{"formula": "ordered MgS₀.₅Te₀.₅", "sg": "P3m1, no. 156", "case": "+1.2% biaxial strain parallel to (112̄0)", "xc": "GGA-PBE", "frequency of the lowest Γ-point optical mode (negative values denote imaginary frequencies) [cm^-1]": 63.37}
{"formula": "silver subfluoride (Ag₂F)", "sg": "P3̄m1, no. 164", "xc": "r²SCAN", "average volume per atom [Å3/atom]": 15, "observed": "volume = 14.56 Å³/atom (diffraction)"}
{"formula": "ordered MgSe₀.₂₅Te₀.₇₅", "sg": "P3m1, no. 156", "xc": "SevenNet-l3i5 (machine-learned potential)", "frequency of the lowest Γ-point optical mode (negative values denote imaginary frequencies) [cm^-1]": 32.36}
{"formula": "ordered ScGa₀.₅Al₀.₅O₃", "sg": "R3, no. 146", "xc": "DFT-LDA", "remark": "doubtful", "hole conductivity effective mass (directional harmonic mean) [mₑ]": 2.427}
{"formula": "BiCu2Sn", "sg": "Pmmn", "xc": "PET-OMat-S (machine-learned potential)", "average volume per atom [Å3/atom]": 22}
{"formula": "SiAsCl", "sg": "Ima2", "case": "at 1 GPa", "xc": "PBE+D3(BJ)", "theoretical direct band gap [eV]": 0.980}
{"formula": "zirconium(IV) telluride", "case": "2D slab", "xc": "GGA-PBEsol", "workfunction [eV]": 5.0}
{"formula": "MgGeSn₄O₆", "sg": "P4mm, no. 99", "xc": "DFT-LDA", "hole conductivity effective mass (directional harmonic mean) [mₑ]": 1.659}
{"formula": "GaBN2", "sg": "P-4m2", "xc": "PET-OMAD-S+D3(BJ) (machine-learned potential)", "average volume per atom [Å3/atom]": 8}
{"formula": "bromine(III) fluoride", "sg": "Cmc2₁, no. 36", "case": "uniaxial [001] strain of +2%", "xc": "PET-OMat-S+D3(BJ) (machine-learned potential)", "remark": "doubtful: it relaxed to a cell whose proportions differ from the given one's by over 8%", "average volume per atom [Å3/atom]": 17, "observed": "unstrained BrF3 (Cmc21): volume = 16.07 Å³/atom (diffraction)"}
{"formula": "Li2ZnTiH8", "sg": "P-1", "case": "+3% uniaxial strain along [001], other dimensions held", "xc": "GGA-PBE", "remark": "doubtful", "electron band mass [mₑ]": 1.49}
{"formula": "CeAsO4", "sg": "I41/a", "xc": "MACE-MPA-0 (machine-learned potential)", "C44 [GPa]": 43.28, "Poisson's ratio (Voigt–Reuss–Hill average)": 0.336, "longitudinal sound velocity v_l (polycrystalline) [km/s]": 5.513, "transverse acoustic velocity v_T in polycrystalline form [km/s]": 2.738, "Debye temperature from elastic constants [K]": 386.4}